Calculated properties

wurtzite CdS, structure relaxed with r2SCAN+rVV10 / B3LYP / calculated direct gap E_g^dir: 2.47 eV; vs observed: band gap = 2.42 eV
Ag2KSbS3 (space group #2), with r2SCAN cell and atomic positions / DD-RSH-CAM with spin-orbit coupling / calculated direct gap E_g^dir: 3.15 eV
zinc-blende BeS (space group F-43m) / HSE06 / calculated direct gap E_g^dir: 6.81 eV
BaSnS2 (space group P21/c) / vdW-DF3-opt2 / calculated direct gap E_g^dir: 1.78 eV; vs observed: band gap = 2.4 eV (monoclinic)
TbRbSe2 (space group #166), structure relaxed with r2SCAN+rVV10 / G0W0@r2SCAN (remark: 4f levels left out) / calculated direct gap E_g^dir: 4.28 eV
K2CuNbS4 (space group Fddd) / B3LYP / calculated direct gap E_g^dir: 3.54 eV
kesterite-type ZnCu2GeSe4, with r2SCAN cell and atomic positions / LAK / calculated direct gap E_g^dir: 0.59 eV; vs observed: band gap = 1.38 eV (powder, diffuse reflectance)
Sr2Si5N8 (space group #31), with r2SCAN cell and atomic positions / an optimally tuned hybrid with spin-orbit coupling / calculated direct gap E_g^dir: 5.18 eV; vs observed: optical gap = 4.4 eV (approximate, reflection spectrum)
Tl2TeI6 (space group #14), structure relaxed with r2SCAN+rVV10 / DD-RSH-CAM with spin-orbit coupling / calculated direct gap E_g^dir: 2.23 eV; vs observed: optical gap = 1.47 eV (optical)
rhombohedral perovskite AlPrO3 / r2SCAN0 (remark: 4f levels left out) / calculated direct gap E_g^dir: 6.61 eV
MnBaO3 (space group #186), cell and ions relaxed in r2SCAN+U / r2SCANh / calculated direct gap E_g^dir: 3.61 eV
VMgLiO4 (space group #63) / revPBE / calculated direct gap E_g^dir: 3.57 eV; vs observed: band gap = 3.43 eV (powder, UV-Vis diffuse reflectance)